[PET-MAD-S 1.6 (machine-learned potential)] MoNW (I41md), -1% uniaxial strain along [110]: volume = 12.0 Å³ per atom
[GGA-PBEsol] Li2Se2V (P-4m2), spins ferromagnetic: volume = 20.5 Å³ per atom
[MACE-MPA-0+D3(BJ) (machine-learned potential)] CdO3Si (R32): volume = 10.3 Å³ per atom; vs observed: CdO3Si (P21/c): volume 12.62 Å³/atom (293 K, diffraction)
[r²SCAN] B2 RuTa (Pm-3m): volume = 15.8 Å³ per atom; vs observed: volume 16.19 Å³/atom (diffraction)
[GGA-PBEsol] CaMg2Sb2 (P-3m1): volume = 27.9 Å³ per atom; vs observed: volume 28.51 Å³/atom (diffraction)
[GGA-PBE] As2K3Mn (Ibam): volume = 32.5 Å³ per atom
[GGA-PBEsol] cubic LaAlO3 (Pm-3m), -3% uniaxial strain along [111]: volume = 10.5 Å³ per atom; vs observed: unstrained LaAlO3 (Pm-3m): volume 11.11 Å³/atom (diffraction)
[optB88-vdW] AuCuSn2 (P-3m1), -1.5% uniaxial strain along [0001]: volume = 21.6 Å³ per atom
[EAM (force field)] h-Al2Ti: volume = 17.1 Å³ per atom; vs observed: volume 16.09 Å³/atom (diffraction)
[GGA-PBEsol] Hg2STe2Zn (P3m1): volume = 29.1 Å³ per atom
[GGA-PBE] MoN3TaW (R3): volume = 10.5 Å³ per atom
[GGA-PBE] MoP (P-6m2), +1% biaxial strain in the (10-10) plane: volume = 14.7 Å³ per atom; vs observed: unstrained MoP (P-6m2): volume 14.35 Å³/atom (diffraction)
[GGA-PBE] Na3ZrF8 (Cmcm): volume = 16.2 Å³ per atom
[MACE-MPA-0 (machine-learned potential)] CdO (F-43m), -2% biaxial strain in the (110) plane: volume = 16.8 Å³ per atom; vs observed: unstrained CdO (Fm-3m): volume 12.94 Å³/atom (diffraction)
[GGA-PBEsol] HfO3Pb (P4mm), +0.8% uniaxial strain along [001]: volume = 14.1 Å³ per atom; vs observed: unstrained HfO3Pb (Pbam): volume 14.12 Å³/atom (diffraction)
[Stillinger-Weber (force field)] Hg4SSeTe2 (P3m1), +2.4% uniaxial strain along [0001]: volume = 30.1 Å³ per atom
[PET-OMAD-S (machine-learned potential)] InAlCO (P3m1), +1.2% biaxial strain in the (0001) plane: volume = 13.9 Å³ per atom
[GGA-PBEsol] Al2As2Ga3P3 (R3m): volume = 21.2 Å³ per atom
[SevenNet-l3i5 (machine-learned potential)] As5Ga4In (I-4m2): volume = 24.9 Å³ per atom
[GGA-PBEsol] AlInN6Sc2Y2 (P2/m), -3% biaxial strain in the (001) plane: volume = 11.6 Å³ per atom
[PBEsol+U] smithsonite (CO3Zn): volume = 8.7 Å³ per atom; vs observed: volume 9.39 Å³/atom (diffraction)
[MACE-MPA-0 (machine-learned potential)] Li2NbO6Ta (R-3), +1% uniaxial strain along [11-20]: volume = 11.1 Å³ per atom
[GGA-PBE] zinc-blende CTa: volume = 14.1 Å³ per atom; vs observed: CTa (Fm-3m): volume 11.04 Å³/atom (diffraction)
[PET-OMat-S (machine-learned potential)] B2CoFe (I-4m2): volume = 7.9 Å³ per atom
[LDA] Mo5Ta (P2/m), +1.5% uniaxial strain along [010]: volume = 15.4 Å³ per atom
[r²SCAN+rVV10] S2Ti (P-3m1): volume = 19.2 Å³ per atom; vs observed: volume 18.96 Å³/atom (diffraction)
[PET-OMAD-S (machine-learned potential)] Ge3Si3Sn4 (Imm2), +1.5% uniaxial strain along [001]: volume = 26.4 Å³ per atom
[GGA-PBEsol] Al3C3Sc (P63/mmc): volume = 11.5 Å³ per atom; vs observed: volume 11.68 Å³/atom (diffraction)
[r²SCAN] GaAl2B2N5 (R3m), R3m order with 25% unlike pairs: volume = 8.8 Å³ per atom
[GGA-PBEsol] C3O8Ti (C2): volume = 8.8 Å³ per atom
[PET-OMat-S (machine-learned potential)] Sr2HfMnO6 (P4/mmm), -1.2% biaxial strain in the (001) plane (remark: not the ground state): volume = 12.8 Å³ per atom
[GGA-PBE] CuGeO2 (Cmc21), -3% biaxial strain in the (001) plane: volume = 11.8 Å³ per atom